Calculated properties

| crystal | symmetry | system | observed | theory | remark | result |
|---|---|---|---|---|---|---|
| ordered Nb0.4Ta0.6 | I4/mmm | on the lattice of Nb2W3 | - | LAK | - | density of electronic states g(E) within roughly 0.2 eV on either side of the Fermi level 1.175 states/eV per atom |
| PdTiMoSe6 | - | ultrathin sheet, +2.4% biaxial strain in its plane | - | r2SCAN | - | density of electronic states g(E) within roughly 0.2 eV on either side of the Fermi level 0.254 states/eV per atom |
| MnFeCoNi | Cmmm | at 1.5 GPa | - | LDA | doubtful | density of electronic states g(E) within roughly 0.2 eV on either side of the Fermi level 1.621 states/eV per atom; spin polarization P close to the Fermi level 12.13 %; largest single-site spin moment (m_max) 1.284 μB |
| CuGaO2 | R3m | at 1.5 GPa | - | WC | - | density of electronic states g(E) within roughly 0.2 eV on either side of the Fermi level 0.350 states/eV per atom; ⟨vF⟩ 1.840 10⁵ m/s |
| FeNbSe4 | P-6m2 | - | - | rev-vdW-DF2 | - | density of electronic states g(E) within roughly 0.2 eV on either side of the Fermi level 0.722 states/eV per atom; spin polarization P close to the Fermi level -15.41 %; largest single-site spin moment (m_max) 1.629 μB |
| lanthanum iron oxide | R-3c | at 4 GPa | LaFeO3 (Pnma) at ambient pressure: ordered moment 4.6 μB (for Fe) | SCAN | - | density of electronic states g(E) within roughly 0.2 eV on either side of the Fermi level 0.325 states/eV per atom; spin polarization P close to the Fermi level -36.48 %; largest single-site spin moment (m_max) 3.538 μB |
| AgTe2Se | I4/mmm | -4.5% uniaxial strain along [001] | - | SCAN | doubtful | density of electronic states g(E) within roughly 0.2 eV on either side of the Fermi level 0.478 states/eV per atom; total energy per atom referenced to zero strain 12.70 meV atom⁻¹ |
| TiZr2NbSi4 | Pmm2 | - | - | LDA | - | density of electronic states g(E) within roughly 0.2 eV on either side of the Fermi level 0.571 states/eV per atom |
| Nb2TaN3 | P-6m2 | at 4 GPa | - | PBE | - | density of electronic states g(E) within roughly 0.2 eV on either side of the Fermi level 0.094 states/eV per atom |
| AlIn3Sb2Bi2 | Fmm2 | - | - | PBE | - | density of electronic states g(E) within roughly 0.2 eV on either side of the Fermi level 0.298 states/eV per atom |
| ZrNb2IrSi4 | Pm | - | - | PBE | - | density of electronic states g(E) within roughly 0.2 eV on either side of the Fermi level 0.561 states/eV per atom |
| IrPt | R-3m | -1.5% biaxial strain in the (10-10) plane | - | r2SCAN | - | density of electronic states g(E) within roughly 0.2 eV on either side of the Fermi level 1.186 states/eV per atom; ⟨vF⟩ 5.274 10⁵ m/s; total energy per atom referenced to zero strain 10.76 meV atom⁻¹; mean biaxial stress (tension positive) -8.034 GPa |
| NbSi | Cmmm | - | - | revPBE | - | density of electronic states g(E) within roughly 0.2 eV on either side of the Fermi level 0.523 states/eV per atom; ⟨vF⟩ 7.162 10⁵ m/s |
| Ni3Cu4 | C2/m | +1.5% uniaxial strain along [010], other dimensions held | - | PBEsol | doubtful | density of electronic states g(E) within roughly 0.2 eV on either side of the Fermi level 0.848 states/eV per atom; spin polarization P close to the Fermi level -16.10 % |
| RuPt | P-6m2 | -1.5% biaxial strain in the (11-20) plane | - | WC | - | density of electronic states g(E) within roughly 0.2 eV on either side of the Fermi level 1.332 states/eV per atom; ⟨vF⟩ 3.635 10⁵ m/s |
| beryllium | P6_3/mmc | - | - | r2SCAN | - | density of electronic states g(E) within roughly 0.2 eV on either side of the Fermi level 0.058 states/eV per atom |
| TaMnPb2Si2 | C2/m | - | - | revPBE | - | density of electronic states g(E) within roughly 0.2 eV on either side of the Fermi level 0.579 states/eV per atom; spin polarization P close to the Fermi level -26.15 %; largest single-site spin moment (m_max) 3.652 μB |
| HfTaC | P3m1 | on the lattice of TiTaC | - | PBEsol | - | density of electronic states g(E) within roughly 0.2 eV on either side of the Fermi level 0.801 states/eV per atom; ⟨vF⟩ 3.343 10⁵ m/s |
| Pd2CuBi | P-6m2 | on the lattice of Pd2CuSn | - | optB88-vdW | - | density of electronic states g(E) within roughly 0.2 eV on either side of the Fermi level 0.468 states/eV per atom; ⟨vF⟩ 6.317 10⁵ m/s |
| PtAgSnSb | Pmn2_1 | - | - | r2SCAN | - | density of electronic states g(E) within roughly 0.2 eV on either side of the Fermi level 0.461 states/eV per atom |
| Ni2CuSn | Ama2 | - | - | PBE | - | density of electronic states g(E) within roughly 0.2 eV on either side of the Fermi level 0.591 states/eV per atom |
| VTa2N3 | P-6m2 | - | - | PBE | doubtful | density of electronic states g(E) within roughly 0.2 eV on either side of the Fermi level 0.075 states/eV per atom |
| tetragonal molybdenum digermanide | - | - | - | PBE | - | density of electronic states g(E) within roughly 0.2 eV on either side of the Fermi level 0.255 states/eV per atom; ⟨vF⟩ 3.866 10⁵ m/s |
| Sn2GeSi | Pmm2 | +1% biaxial strain in the (001) plane | - | LDA | - | density of electronic states g(E) within roughly 0.2 eV on either side of the Fermi level 0.062 states/eV per atom; total energy per atom referenced to zero strain 1.442 meV atom⁻¹; mean biaxial stress (tension positive) 0.932 GPa |
| Ag3Bi3AuSb | Pmm2 | on the lattice of Ag3In3AuSb | - | PBE | - | density of electronic states g(E) within roughly 0.2 eV on either side of the Fermi level 0.323 states/eV per atom |
| MgPdF4 | Cmmm | - | - | PBE | - | density of electronic states g(E) within roughly 0.2 eV on either side of the Fermi level 0.889 states/eV per atom |
| Zr4CBi4 | I4/mmm | - | - | PBEsol | - | density of electronic states g(E) within roughly 0.2 eV on either side of the Fermi level 0.989 states/eV per atom; second-order elastic constant C11 71.88 GPa; second-order elastic constant C12 43.38 GPa; second-order elastic constant C13 56.92 GPa; second-order elastic constant C33 117.6 GPa; second-order elastic constant C44 -12.14 GPa |
| ReSSe | - | sheet | - | PW91 | - | density of electronic states g(E) within roughly 0.2 eV on either side of the Fermi level 0.787 states/eV per atom |
| CaZnGeSb2 | P-6m2 | - | - | TPSS | - | density of electronic states g(E) within roughly 0.2 eV on either side of the Fermi level 0.314 states/eV per atom |
| CuGaSSe | P3m1 | +0.75% uniaxial strain along [0001] | - | PBEsol | - | density of electronic states g(E) within roughly 0.2 eV on either side of the Fermi level 0.246 states/eV per atom; ⟨vF⟩ 2.386 10⁵ m/s; total energy per atom referenced to zero strain 0.394 meV atom⁻¹; σ_uniaxial (tensile > 0) 0.852 GPa |
| CoNi3 | I4/mmm | +3% uniaxial strain along [001] | unstrained CoNi3 (alloy, Fm-3m): ordered moment 1.9 μB (for Co, neutron diffuse scattering) | WC | - | density of electronic states g(E) within roughly 0.2 eV on either side of the Fermi level 1.259 states/eV per atom; ⟨vF⟩ 2.660 10⁵ m/s; spin polarization P close to the Fermi level -74.29 %; largest single-site spin moment (m_max) 1.689 μB |
| NbMoS4 | P-6m2 | -0.5% uniaxial strain along [1-100] | - | r2SCAN | - | density of electronic states g(E) within roughly 0.2 eV on either side of the Fermi level 0.414 states/eV per atom |